DFT results

formula	space group	system	method	remark	result	experiment
ZrNb₃C₂N₂	Pm	-	LAK	-	density of states within about 0.2 eV of the Fermi level 0.522 states/eV per atom	-
ZrTiSi₂	Pmmm	pressure: 3 GPa	DFT (PBE)	-	density of states within about 0.2 eV of the Fermi level 0.528 states/eV per atom; mean Fermi velocity 4.561 10⁵ m/s	-
Lu₂RhCoC₂	Pmmm	(100) plane strained biaxially by +1.5%	DFT (PBEsol)	-	density of states within about 0.2 eV of the Fermi level 0.563 states/eV per atom; energy relative to the unstrained cell 7.887 meV/atom; mean in-plane stress, positive in tension 5.632 GPa	-
Ta2W2Mo	Fmm2	-1.6% uniaxial strain along [001]	DFT (PBE)	-	density of states within about 0.2 eV of the Fermi level 0.547 states/eV per atom	-
L21 TiCo₂Sn	-	pressure: 1.5 GPa	DFT (PBE)	doubtful	density of states within about 0.2 eV of the Fermi level 0.305 states/eV per atom	-
ScSbSeTe₂	Imm2	-	DFT (PBE)	-	density of states within about 0.2 eV of the Fermi level 0.692 states/eV per atom	-
L10 NiFe	P4/mmm	(001) plane strained biaxially by +2%	DFT (PBEsol)	-	density of states within about 0.2 eV of the Fermi level 0.653 states/eV per atom; mean Fermi velocity 4.330 10⁵ m/s; spin polarisation near the Fermi level -48.19 %; largest spin moment on one atom 2.600 μB; mean in-plane stress, positive in tension 5.674 GPa	unstrained NiFe (alloy, Fm-3m): ordered moment = 2.6 μB (for Fe, neutron diffuse scattering)
Hf₄WSi₅	R-3m	-	DFT (PBE)	-	density of states within about 0.2 eV of the Fermi level 0.276 states/eV per atom	-
Ba₂NbPbO₆	Amm2	-	DFT (r2SCAN)	doubtful	density of states within about 0.2 eV of the Fermi level 0.053 states/eV per atom	-
TiWAl2	Pmmm	-	MS2	-	density of states within about 0.2 eV of the Fermi level 0.490 states/eV per atom; mean Fermi velocity 4.283 10⁵ m/s	-
Mo₃Ru₃Co	R3m	-	DFT (PBEsol)	-	density of states within about 0.2 eV of the Fermi level 1.153 states/eV per atom; spin polarisation near the Fermi level -11.74 %; largest spin moment on one atom 0.795 μB	-
nickeline (NiAs)	P63/mmc	at 10 GPa	DFT-LDA	-	density of states within about 0.2 eV of the Fermi level 0.500 states/eV per atom; mean Fermi velocity 6.106 10⁵ m/s	-
RuMoCN	P-6m2	pressure: 4 GPa	DFT (PBE)	-	density of states within about 0.2 eV of the Fermi level 0.679 states/eV per atom	-
bcc Fe	Im-3m	-	DFT-LDA	-	density of states within about 0.2 eV of the Fermi level 1.024 states/eV per atom; mean Fermi velocity 4.186 10⁵ m/s; spin polarisation near the Fermi level 33.03 %; shear modulus (Hill average) 116.7 GPa; Young's modulus (Hill average) 303.7 GPa; elastic constant C11 361.6 GPa	shear modulus = 84 GPa (α, bcc), Young's modulus = 211 GPa (bcc), C11 = 237 GPa (bcc, 250 K)
Li3Cd	Fm-3m	-1.5% uniaxial strain along [111]	DFT-LDA	doubtful: the k-mesh, or the interpolation on it, may be too coarse	density of states within about 0.2 eV of the Fermi level 0.445 states/eV per atom; mean Fermi velocity 7.745 10⁵ m/s	-
V₂GaN MAX phase	-	under uniaxial strain of +2% in the [0001] direction	AM05	-	density of states within about 0.2 eV of the Fermi level 0.797 states/eV per atom	-
PdTeSe	C2/m	under uniaxial strain of +1.5% in the [010] direction, other dimensions fixed	DFT (PBE)	-	density of states within about 0.2 eV of the Fermi level 0.458 states/eV per atom; energy relative to the unstrained cell 1.705 meV/atom; uniaxial stress, positive in tension 1.626 GPa	-
LaSbFe₂O₆	R32	-	DFT (PBE)	-	density of states within about 0.2 eV of the Fermi level 0.520 states/eV per atom; spin polarisation near the Fermi level -58.11 %; largest spin moment on one atom 2.774 μB	-
inverse perovskite Sm₃InN	-	under uniaxial strain of -0.75% in the [001] direction	DFT (PBE)	-	density of states within about 0.2 eV of the Fermi level 3.936 states/eV per atom; spin polarisation near the Fermi level 75.28 %; largest spin moment on one atom 5.410 μB; energy relative to the unstrained cell 0.387 meV/atom; uniaxial stress, positive in tension -0.621 GPa	-
Na4CaCS	P-6m2	+4.5% shear strain between [11-20] and [0001]	DFT (PBE)	doubtful	density of states within about 0.2 eV of the Fermi level 0.122 states/eV per atom	-
InBC	P-6m2	-	DFT-LDA	-	density of states within about 0.2 eV of the Fermi level 0.220 states/eV per atom; mean Fermi velocity 8.481 10⁵ m/s	-
Sc₃TiO₆	P-62m	-	WC	-	density of states within about 0.2 eV of the Fermi level 0.478 states/eV per atom; spin polarisation near the Fermi level 52.98 %; largest spin moment on one atom 0.371 μB	-
CoPd₃Si₄	Pm	-	DFT (r2SCAN)	-	density of states within about 0.2 eV of the Fermi level 0.270 states/eV per atom	-
corundum-type Ti2O3	R-3c	+1% biaxial strain in the (10-10) plane	DFT-LDA	doubtful	density of states within about 0.2 eV of the Fermi level 0.417 states/eV per atom	-
TaRuAlCo	Pmmm	-	DFT (PBEsol)	-	density of states within about 0.2 eV of the Fermi level 0.649 states/eV per atom; mean Fermi velocity 3.178 10⁵ m/s; spin polarisation near the Fermi level 35.62 %; largest spin moment on one atom 0.585 μB	-
HfTiTe₆	-	2D sheet	DFT (PBEsol)	-	density of states within about 0.2 eV of the Fermi level 0.383 states/eV per atom	-
HgSnSTe	P4/mmm	pressure: 4 GPa	SCAN	-	density of states within about 0.2 eV of the Fermi level 0.234 states/eV per atom; mean Fermi velocity 8.397 10⁵ m/s	-
TiAl2	Cmmm	-	DFT (PBE)	-	density of states within about 0.2 eV of the Fermi level 0.440 states/eV per atom	-
HfPtSe₄	P-3m1	-	DFT-LDA	-	density of states within about 0.2 eV of the Fermi level 0.118 states/eV per atom	-
In₂BSb₃	I-4m2	-	DFT (r2SCAN)	-	density of states within about 0.2 eV of the Fermi level 0.097 states/eV per atom	-
NaMnP	P4/nmm	(100) plane strained biaxially by -1.5%	DFT (PBE)	-	density of states within about 0.2 eV of the Fermi level 0.495 states/eV per atom; spin polarisation near the Fermi level -33.45 %; largest spin moment on one atom 1.400 μB	unstrained NaMnP (P4/nmm): ordered moment = 3.63 μB (for Mn, at 15 K, by neutron diffraction)
Hf2TaS3Se3	P3m1	-1.2% biaxial strain in the (0001) plane	r2SCAN+rVV10	-	density of states within about 0.2 eV of the Fermi level 0.263 states/eV per atom	-